zinc-blende AlP, constrained to the GaP lattice | HSE06@PBE | computed band gap 2.28 eV; vs measured: unstrained AlP (zincblende, F-43m): band gap 2.45 eV (298 K, indirect)
NiCu2 (space group Fm-3m) | AM05 | mean atomic volume 13.0 A^3/atom
ScGe2TaO6 (space group Fm-3m), pressurized to 12 GPa | mBJ | computed direct band gap 2.817 eV
B1 HfC | rVV10 | Poisson's ratio ν_H in the Hill approximation 0.197 | longitudinal sound velocity v_l (polycrystalline) 6.175 km/s | transverse wave speed c_T in a polycrystalline solid 3.792 km/s | Θ_D (elastic) 532.6 K; vs measured: Poisson's ratio 0.18 (298 K), Debye temperature 552 K (NaCl type, from elastic constants)
SbSBr (space group Pnma), +1.2% biaxial strain in the (100) plane | PBE+D3(BJ) | computed band gap 1.62 eV; vs measured: unstrained SbSBr (Pnma): band gap 2.2 eV
magnesium lead oxide MgPbO3 (space group Pnma), pressurized to 5 GPa | PW91 (remark: doubtful: it includes the strain energy of another functional's geometry) | H − H(R3c) 117.3 meV atom⁻¹
Zr2S3Se, 2D sheet | GGA-PBEsol | VBM depth below vacuum 6.66 eV
cubic double perovskite Ba2ZnWO6, uniaxial [110] strain of -2.4% | GGA-PBEsol | low-frequency dielectric constant 31.5; vs measured: unstrained Ba2ZnWO6 (Fm-3m): static permittivity 29.1 (ceramic, at 6.8 GHz, sintered at 1330 C)
gold nickel oxide AuNiO2 (space group P-4m2), uniaxial [110] strain of +3.6% | PET-OMat-S (machine-learned potential) | mean atomic volume 13.0 A^3/atom
MoOsSe2Te2 (space group P2/m) | GGA-PBE | average of the 6 shortest interatomic distances from the Os site 2.594 angstrom
defect chalcopyrite CdIn2Se4 (space group I-4) | MACE-MPA-0 (machine-learned potential) | bulk elastic modulus 26 GPa
hafnium cobalt silicide HfCoSi (space group F-43m) | GGA-PBE | DOS near E_F (about ±0.2 eV) 1.378 states/eV per atom | average v_F 1.772 10⁵ m/s | spin polarisation of the electronic states near the Fermi level -28.34 % | largest single-site spin moment (m_max) 0.404 μ_B
cristobalite-type BAsO4 (space group I-4) | LDA | formation energy from the elements -1.85 eV/atom
scandium ruthenium phosphide ScRuP (space group P-62m), under biaxial strain of +1% in the (0001) plane | LDA | computed band gap 0.00 eV
RbBe2BO3F2 (space group R32) | GGA-PBEsol | formation energy from the elements -2.89 eV/atom
intermetallic Pd3Al (space group Pm-3m) | PET-OMat-S (machine-learned potential) | softest optical mode frequency at q = 0 (negative if unstable) 113.2 1/cm
PbSnF2I2 (space group P4mm) | r²SCAN (remark: doubtful) | theoretical density 6.334 g cm⁻³ | cell length c 9.293 angstrom
intermetallic CaAl2 (space group P6/mmm), starting from the P-3m1 structure | PET-MAD-S 1.6 (machine-learned potential) | relative energy E_rel (reference: P6/mmm structure) 0.00 meV atom⁻¹
ZrRuN2 (space group R-3m), -1% biaxial strain in the (0001) plane | LDA | computed direct band gap 0.551 eV
gallium oxide Ga2O3 (space group R-3), uniaxial [0001] strain of +1.2% | GGA-PBEsol | unit-cell parameter a 5.025 angstrom | cell length c 14.07 angstrom | theoretical density 6.070 g cm⁻³ | mean distance to the closest neighbouring atom 1.922 angstrom | minimum first-shell distance around O 1.902 angstrom | largest O–ligand distance in the first coordination shell 2.148 angstrom; vs measured: unstrained Ga2O3 (corundum, R-3c): density 6.44 g/cm³ (calculated from unit cell)
intermetallic Ti3MoCo2 (space group Fmm2), uniaxial [100] strain of +2% | EAM (force field) | mean atomic volume 15.3 A^3/atom
TlAlCO (space group P63mc) | MACE-MPA-0 (machine-learned potential) | mean atomic volume 13.8 A^3/atom
Hg2SSe (space group R-3m) | r²SCAN | softest optical mode frequency at q = 0 (negative if unstable) -123.2 1/cm
tungsten molybdenum sulfide WMoS4 (space group P-6m2), +1.8% shear, axes [1-100] and [0001] | LDA | computed band gap 0.77 eV; vs measured: unstrained WMoS4 (alloy, P63/mmc): band gap 1.4 eV (photoluminescence at ambient conditions)